First-principles data

| Crystal | Symmetry | Case | Method | Remark | Result | lab value |
|---|---|---|---|---|---|---|
| Hf2GeSiO8 | I-4m2 | - | MACE-MPA-0 (machine-learned potential) | - | E$_{f}$ -3.1 eV per atom | - |
| Ta5C6 | P63/mcm | - | SevenNet-0 (machine-learned potential) | - | cell volume per atom 12 Å³ per atom | - |
| Cr2AlSbSe6 | R3 | - | PBE | - | net spin moment 0.6 μB per atom | - |
| AgYSe$_{2}$ | P3m1, trigonal | - | r²SCAN | doubtful | conduction-band effective mass 0.91 m_0 | - |
| WO3 | Pm-3m | +1.2% uniaxial strain along [111] | PBE | - | lattice constant a 3.832 angstrom; ρ 6.844 g/cm^3; mean distance to the closest neighbouring atom 1.916 angstrom; shortest W–neighbor distance in the first coordination shell 1.916 angstrom; largest W–ligand distance in the first coordination shell 1.916 angstrom; mean transverse strain ε$_{trans}$ -0.434 % | unstrained WO3 (P21/c): density 7.16 g/cm³; unstrained WO3 (Pm-3m): a = 3.772 Å (powder) |
| NbMoC$_{2}$ | P4/mmm, tetragonal | - | PET-MAD-S 1.6 (machine-learned potential) | - | isotropic shear modulus μ (Hill approximation) 120.9 GPa; modulus of elasticity (Hill average) 314.6 GPa; elastic modulus C$_{11}$ 398.8 GPa; elastic modulus C$_{12}$ 273.0 GPa; elastic modulus C$_{13}$ 111.0 GPa; elastic modulus C$_{33}$ 580.1 GPa | - |
| InB$_{2}$P$_{3}$ | P$\bar{6}$m2, hexagonal | - | PBE+D3(BJ) | - | ρ 3.965 g/cm^3; mean distance to the closest neighbouring atom 2.088 angstrom; lattice constant a 3.250 angstrom; c 21.01 angstrom; avg. NN distance at the P site (3 neighbors) 2.134 angstrom | - |
| GeTiO$_{4}$ | P6$_{3}$, hexagonal | - | HSE06 | - | theoretical E$_{g}$ (direct) 6.123 eV | - |